First-principles data

At the PET-MAD-S 1.6+D3(BJ) (machine-learned potential) level, Ge<sub>3</sub>Si<sub>3</sub>N<sub>8</sub> [Pm, No. 6] (under biaxial strain of -3% in the (001) plane) shows an E(ε) − E(0) of 28.01 meV/atom and an average of the two in-plane principal stresses (tension taken as positive) of -13.72 GPa.
According to PBE0, InAl5N6 [R32] has a calculated direct band gap of 4.062 eV.
According to MACE-MPA-0+D3(BJ) (machine-learned potential), In<sub>6</sub>P<sub>4</sub>SbAs [Cm, No. 8] has a ΔE<sub>f</sub> of -0.2 eV atom⁻¹.
According to GW (G0W0 from PBE), NaO [Immm, No. 71] (under biaxial strain of -3.6% in the (010) plane) has a calculated direct band gap of 5.261 eV.
At the PBE+D3(BJ) level, 6H-SiC (relaxed from P63mc) (remark: doubtful: it includes the strain energy of another functional's geometry) shows a ΔE<sub>f</sub> of -0.3 eV atom⁻¹. Experiment gives it a formation enthalpy of -65.2 kJ/mol, or -0.338 eV/atom (6H, 298 K).
According to DFT-PBEsol, MoCaSr<sub>2</sub>O<sub>6</sub> [Fm-3m, No. 225] (under 2 GPa pressure) has a volume per atom of 14 Å³ per atom. Experiment gives MoCaSr2O6 (P21/c) at ambient pressure a volume of 13.79 Å³/atom (diffraction).
According to DFT-PBE, In<sub>5</sub>PAs<sub>2</sub>Sb<sub>2</sub> [Imm2, No. 44] (under biaxial strain of +3% in the (001) plane) has a distance from antimony to the furthest atom in its first coordination sphere of 2.890 angstrom and an ε<sub>⊥</sub> (normal to the (001) plane) of -3.221 %.
According to DFT (LDA), anhydrite (CaSO<sub>4</sub>) (uniaxial strain ∥ [100]: +1.6%) has a CBM effective mass of 0.53 m0.
According to PET-OMat-S (machine-learned potential), LiNiLa [P-62m, No. 189] (remark: without LO-TO splitting) has an ω<sub>max</sub>(Γ) of 373 cm⁻¹.
According to DFT-PBE, NiCoMn<sub>2</sub>Sb<sub>2</sub> [R3m, No. 160] (under biaxial strain of -1.6% in the (11-20) plane) has a net magnetic moment μ of 1.2 μB/atom.
At the DFT-PBEsol level, Cs2LiSbI6 [Fm-3m] (at 3 GPa) (remark: without LO-TO splitting) shows an ω<sub>max</sub>(Γ) of 288 cm⁻¹.
At the DFT-r2SCAN level, LaRu2Ge2 [I4/mmm] (on the lattice of HoRu2Ge2) shows a calculated electronic band gap of 0.0 eV.
According to DFT-PBE, SnZrS<sub>4</sub> [P3m1, No. 156] (remark: doubtful: it includes the strain energy of another functional's geometry) has a ΔE<sub>f</sub> of -1.0 eV atom⁻¹.
According to DFT-r2SCAN, Al<sub>2</sub>ZnO<sub>4</sub> spinel [Fd-3m, No. 227] (under biaxial strain of +2.4% in the (001) plane) (remark: doubtful) has an orientationally averaged effective hole mass (harmonic average) of 1.197 m0.
According to DFT-PBE, SnPd<sub>2</sub>Li [Fm-3m, No. 225] has a B<sub>0</sub> of 108 GPa.
According to PBE+D3(BJ), BiSbSe<sub>2</sub>I<sub>2</sub> [Pmn2<sub>1</sub>, No. 31] (under biaxial strain of -0.75% in the (010) plane) has a calculated direct band gap of 1.397 eV.
According to PET-MAD-S 1.6 (machine-learned potential), NbTaC<sub>2</sub> [P-6m2, No. 187] (+1.5% biaxial strain parallel to (0001), zero out-of-plane strain) has an E(ε) − E(0) of 8.602 meV/atom and an average of the two in-plane principal stresses (tension taken as positive) of 7.782 GPa.
At the PBE0 level, In<sub>2</sub>NAs [Pmn2<sub>1</sub>, No. 31] (under biaxial strain of +1.2% in the (001) plane) (remark: doubtful: the step to a band edge, which was taken from another method's bands, may not hold here) shows a calculated electronic band gap of 0.0 eV.
According to DFT-PBEsol, V<sub>2</sub>Cd<sub>2</sub>O<sub>7</sub> [Fd-3m, No. 227] has a ρ<sub>calc</sub> of 5.962 g cm⁻³, a mean nearest-neighbour distance of 1.938 angstrom, an a of 9.924 angstrom and an average V-site bond length (6 nearest neighbors) of 1.859 angstrom.
At the DFT-PBE level, NiK<sub>5</sub>P<sub>2</sub> [P6<sub>3</sub>/mmc, No. 194] shows a volume per atom of 32 Å³ per atom.
At the DFT-HSE06 level, BiLiS<sub>3</sub> [R-3c, No. 167] shows a calculated electronic band gap of 0.0 eV.
According to DFT-PBEsol, Cr<sub>2</sub>Te<sub>3</sub> [R-3, No. 148] (uniaxial strain ∥ [0001]: +1.2%) has a largest on-site spin moment of 2.755 Bohr magnetons, an E(ε) − E(0) of 0.437 meV/atom and an applied uniaxial stress (σ > 0 for tension) of 0.528 GPa. Experimentally, Cr2Te3 (P-31c) has an ordered moment of 2.78 μB (for Cr, the largest of three Cr sites, by neutron scattering, on a single crystal).
According to WC, AuCuAg [I4mm, No. 107] (under 16 GPa pressure) has a DOS within ~0.2 eV of E<sub>F</sub> of 0.284 states/eV per atom and an avg. Fermi velocity v<sub>F</sub> of 10.69 10⁵ m/s.
According to PET-OMAD-S+D3(BJ) (machine-learned potential), B<sub>4</sub>N<sub>3</sub>P [Imm2, No. 44] has a lowest zone-center optical phonon frequency (negative if imaginary) of -188.8 cm⁻¹.
At the DFT-PBE level, Rb<sub>2</sub>BrI [P4/mmm, No. 123] shows a volume per atom of 41 Å³ per atom.
According to DFT-r2SCAN, Mg<sub>3</sub>HgS<sub>3</sub>Se [P3m1, No. 156] (constrained to the HgCd<sub>3</sub>S<sub>3</sub>Se lattice) has a B<sub>0</sub> of 39 GPa.
At the DFT-PBE level, Zr<sub>2</sub>GeSiO<sub>8</sub> [I-4, No. 82] shows a volume per atom of 10 Å³ per atom.
According to DFT-PBEsol, Ti<sub>3</sub>Zr<sub>2</sub>Hf<sub>2</sub>N<sub>7</sub> [R3m, No. 160] (remark: doubtful: it includes the strain energy of another functional's geometry) has a ΔE<sub>f</sub> of -2.1 eV atom⁻¹.
At the DFT-PBEsol level, SnCdCu<sub>2</sub>O<sub>4</sub> [P-3m1, No. 164] (remark: doubtful) shows a DOS within ~0.2 eV of E<sub>F</sub> of 0.426 states/eV per atom.
According to HSE06@PBE, HfZrO4 [Pc] (-3% biaxial strain in the (001) plane) has a calculated direct band gap of 6.068 eV.
According to MACE-MPA-0 (machine-learned potential), Ni<sub>6</sub>NbHf [P-6m2, No. 187] has an elastic stiffness c44 of 77.66 GPa, a polycrystalline Poisson's ratio ν (Hill average) of 0.312, a v<sub>L</sub> (polycrystal) of 5.617 km s⁻¹, a transverse acoustic velocity v<sub>T</sub> in polycrystalline form of 2.936 km s⁻¹ and a Debye temperature (elastic) of 419.4 K.
According to DFT-PBEsol, fcc Fe [Fm-3m, No. 225] (remark: not the ground state; doubtful) has a volume per atom of 10 Å³ per atom. Experimentally, it has a volume of 11.58 Å³/atom (diffraction).